First-principles data

compound & space group & case & functional & remark & result & lab value \\
\hline
GeSi5 & No. 44 & - & PET-OMat-S (machine-learned potential) & - & V/N 20.9 Å^3/atom & - \\
2H-tungsten ditelluride & - & 2D slab, 3 layers & LDA & - & IP 4.80 eV & - \\
Ru2TiW(110) surface & No. 123 & 12.5 Å film & r2SCAN & - & density of states within about 0.2 eV of the Fermi energy 0.761 states/eV per atom & - \\
Ga3InSe4 & No. 8 & 2D slab, 1 layer & HSE06@PBE & doubtful & IP 6.23 eV & - \\
rhombohedral boron carbide & - & neutral boron vacancy (next to 6 B), 30-atom cell, C-rich & PBE & doubtful: it includes the strain energy of another functional's geometry & E_form 4.92 eV & - \\
BPTa2 & No. 166 & neutral carbon at an interstitial site, 28-atom cell & AM05 & - & density of states within about 0.4 eV of the Fermi energy 0.354 states/eV per atom & - \\
GaN6Sc5 & No. 12 & - & PBE & - & lowest ω_opt(Γ) (< 0 if imaginary) 90.99 1/cm & - \\
GaAl2As3 & P3m1 & (11-20) surface, 4.0 Å film & r2SCAN+D4 & doubtful: it includes the strain energy of another functional's geometry & γ_surf 0.75 J m⁻² & - \\
iridium oxide (IrO2) & - & (100) slab, about 11 Å thick, with Se for the outermost O & PBEsol & - & density of states within about 0.2 eV of the Fermi energy 0.679 states/eV per atom & - \\
NTiZr & No. 31 & - & LDA & - & density of states within about 0.4 eV of the Fermi energy 0.562 states/eV per atom & - \\
epsilon-tantalum nitride(10-10) surface & No. 189 & 7.5 Å film & MACE-MPA-0 (machine-learned potential) & - & γ_surf 1.80 J m⁻² & - \\
2H-tin disulfide & - & 2D slab, 5 layers & PBE+D3 & - & IP 6.81 eV & SnS2 (P-3m1): ionisation energy = 6.44 eV (single crystal, 300 K, slight surface contamination, possible band bending, XPS) \\
AlAs2GaIn4P4 & No. 8 & - & PBE & - & electron effective mass m* 0.04 m₀ & - \\
TiZrCN & P4/mmm & - & SevenNet-0 (machine-learned potential) & - & Voigt–Reuss–Hill shear modulus 133.6 GPa; VRH-averaged elastic modulus E 340.3 GPa; single-crystal elastic constant C11 414.1 GPa; single-crystal elastic constant C12 203.5 GPa; single-crystal elastic constant C13 109.9 GPa; single-crystal elastic constant C33 588.0 GPa & TiZrCN (alloy, Fm-3m): Young's modulus = 430 GPa (sound velocity) \\
rock salt magnesium oxide(110) surface & - & 17.9 Å film & r2SCAN+rVV10 & - & IP 4.87 eV & MgO (Fm-3m): ionisation energy = 6.7 eV (MIES) \\
TaNbO5 & Pmn21 & (100) surface, 3.9 Å film & PBE & - & CBM depth below vacuum 3.99 eV & - \\
GeSi3C4 & P3m1 & In substituting for Si (site 2 of 3), 8.33% In & PBEsol & - & unit cell dimension a 3.140 Å; unit-cell parameter c 10.35 Å; mean dopant–neighbour distance over the 4 closest atoms 2.123 Å; ΔV_atom/V_atom 3.042 % & - \\
Al2GaP3(11-20) surface & No. 156 & 3.9 Å film & GLLB-SC & - & theoretical minimum direct energy gap 3.718 eV & - \\
TaWS2Se2 & P-6m2 & Br substituting for S, 1 in 8 & r2SCAN+rVV10 & - & density of states within about 0.4 eV of the Fermi energy 0.409 states/eV per atom & - \\
MgO3Pb(11-20) surface & No. 161 & 5.4 Å film & HSE06 & - & theoretical bandgap energy 2.05 eV & - \\
rock salt magnesium selenide & - & - & rSCAN & - & V/N 20.3 Å^3/atom & - \\
AlIn2N5Sc2(100) surface & No. 12 & 4.6 Å film & r2SCAN & - & γ_surf 2.61 J m⁻² & - \\
magnesium germanium nitride (MgGeN2) & No. 156 & (11-20) face, 8.0 Å film & HSE06 & - & theoretical bandgap energy 1.97 eV & MgGeN2 (Pna21): band gap = 4.28 eV (film, optical transmittance) \\
Mg2SSe(11-20) surface & No. 166 & 5.6 Å film & HSE06@PBE & - & IP 5.21 eV & - \\